Computed values

When the point defect Cu_i (q = 0) in Cs2SbSnH [P-1] (30-atom cell) is calculated with DSH, the calculated widest band gap in the vicinity of the Fermi level is 1.035 eV, the calculated energy gap between occupied and unoccupied states is 1.035 eV, the net spin magnetization integrated over the cell is 1 Bohr magnetons and the maximum spin magnetic moment on a single atom is 0.191 Bohr magnetons.

When the point defect Ru_Al in 2H-copper aluminum oxide [P6_3/mmc] (25% Ru) is calculated with hybrid DFT (HSE06) (remark: doubtful: a hybrid seldom loses a moment, so this one has probably kept a false state from its start), the calculated widest band gap in the vicinity of the Fermi level is 1.742 eV, the calculated energy gap between occupied and unoccupied states is 0.000 eV, the net spin magnetization integrated over the cell is 0.000 Bohr magnetons and the maximum spin magnetic moment on a single atom is 0.000 Bohr magnetons.

In the lab, undoped ZrS3 (ZrSe3 type, P21/m) shows an optical gap of 2.2 eV (optical absorption). We ran vdW-DF-C09 on C substituting for S (site 1 of 3) in ZrS3 [P21/m] (1 in 24) and found that its calculated widest band gap in the vicinity of the Fermi level is 0.701 eV and its calculated energy gap between occupied and unoccupied states is 0.701 eV.

Measurements on undoped LiNbO3 (R3c) find a band gap of 4.19 eV (ultraviolet reflectivity). We ran AM05 on the point defect Ge_Li in ilmenite-type lithium niobate (1 in 8) (remark: doubtful: the moment doesn't fit the electron count, so bands are partly filled on this k-mesh) and found that its calculated widest band gap in the vicinity of the Fermi level is 2.042 eV and its calculated energy gap between occupied and unoccupied states is 0.000 eV.

When the point defect He_i (q = 0) in copper selenate (CuSeO4) [C2/c] (36-atom cell) is calculated with DFT-LDA (remark: doubtful), the calculated widest band gap in the vicinity of the Fermi level is 1.314 eV.

When the point defect Al_Pd in PdSnSe3 [C2/m] (1 in 6) is calculated with DFT-LDA, the calculated widest band gap in the vicinity of the Fermi level is 0.258 eV and the calculated energy gap between occupied and unoccupied states is 0.000 eV.

We ran hybrid DFT (HSE06) on the point defect N_O in Cs2MoOBr5 [I4mm] (1 in 4) (remark: doubtful) and found that its calculated widest band gap in the vicinity of the Fermi level is 1.633 eV.

Experimentally, undoped La2CuSbS5 (Ima2) has a band gap of 2.06 eV. When the point defect P_Sb in La2CuSbS5 [Ima2] (1 in 4) is calculated with hybrid DFT (HSE06), the calculated widest band gap in the vicinity of the Fermi level is 2.409 eV and the calculated energy gap between occupied and unoccupied states is 2.409 eV.

When the point defect Ge_O (site 1 of 2) in trirutile Ta2VO6 (1 in 24) is calculated with Hartree-Fock (remark: not the ground state), the calculated widest band gap in the vicinity of the Fermi level is 7.245 eV and the calculated energy gap between occupied and unoccupied states is 7.245 eV.

We ran r2SCAN+rVV10 on In2Sb2S3Te3 [R3m] and found that its calculated widest band gap in the vicinity of the Fermi level is 0.509 eV and its calculated energy gap between occupied and unoccupied states is 0.509 eV.

When the point defect Pb_Ga in YGaAl2N4 [Pm] (1 in 4) is calculated with DFT (r2SCAN), the calculated widest band gap in the vicinity of the Fermi level is 0.882 eV and the calculated energy gap between occupied and unoccupied states is 0.238 eV.

We ran DD-r2SCANH on the point defect Cu_i (q = 0) in RbKTeF6 [P3] (27-atom cell) (remark: doubtful) and found that its calculated widest band gap in the vicinity of the Fermi level is 6.145 eV.